1. LiTaO3 (lithium tantalate) [R-3c], uniaxial [0001] strain of -2%: CHGNet 0.3.0 (machine-learned potential) V/N 10.9 Å³ per atom [experimental value: unstrained LiTaO3 (R3c): volume 10.57 Å³/atom (293 K, diffraction)]
2. Zr2NbN3 [P-3m1]: DFT-PBEsol V/N 11.3 Å³ per atom
3. AuInSe2 [P-4m2]: PBEsol0 calculated Eg 0.00 eV
4. ZrTiCrN3 [P3m1]: MACE-MPA-0 (machine-learned potential) (remark: not the ground state) formation energy from the elements -1.29 eV/atom
5. Sc2GaAlN4 [Pmm2]: mBJ electron effective mass 0.94 mₑ
6. CsCl-type LuHg [Pm-3m]: DFT-PBEsol calculated Eg 0.00 eV
7. Ga4AsSb2P [Pm]: PET-OMat-S (machine-learned potential) Debye temperature ΘD from the average sound velocity 282.1 K
8. Pb3SnS4 [P4/mmm]: PBEsol0 calculated Eg (direct) 0.971 eV
9. W5Mo2 [Fmmm], +2.4% uniaxial strain along [010]: vdW-DF2 D(E) averaged from about 0.2 eV below to about 0.2 eV above EF 0.558 states/eV per atom
10. WTaSe2Te2 [P3m1]: DFT-PBE D(E) averaged from about 0.2 eV below to about 0.2 eV above EF 0.541 states/eV per atom
11. Sn3N4 (tin nitride) [I-43d]: DFT (LDA) (remark: without LO-TO splitting) highest optical phonon frequency at Γ 733 1/cm
12. ordered PbSe0.5Te0.5 [P3m1]: DFT-PBE V/N 41.1 Å³ per atom
13. MgZn3SnO6 [R3m], uniaxial [1-100] strain of +1%: DFT-PBE mean transverse strain ε_trans -0.397 %
14. TaNbAsP [Imm2], +1% biaxial strain in the (001) plane: PET-MAD-S 1.6 (machine-learned potential) V/N 16.8 Å³ per atom
15. LiNi2P2O8 [P21/c]: PBE+U maximum site-projected spin moment 1.740 μ_B
16. Ba2TiSnO6 [Amm2], -2% uniaxial strain along [001]: DFT (r2SCAN) calculated Eg 2.81 eV